First-principles data

UNb2O7 [Cmcm]; r2SCAN; V/N 13.0 A^3/atom [measured: volume 12.96 Å³/atom (diffraction)]
chromium gallium carbide MAX phase, no spin; r2SCAN; V/N 10.9 A^3/atom
Zr3NiGe3 [C2/m], (001) facet; the study of adsorption in HSE06+D4 (starting from r2SCAN's structures); HSE06+D4 adsorption energy of oxygen -1.27 eV
Y2Co2In [P4/mbm]; r2SCAN; maximum local magnetic moment 1.52 μ_B; magnetization 0.22 T; absolute value of the spin polarization at EF 30 %; energy gain of the FM state over the most stable alternative spin configuration 5.4 meV per magnetic atom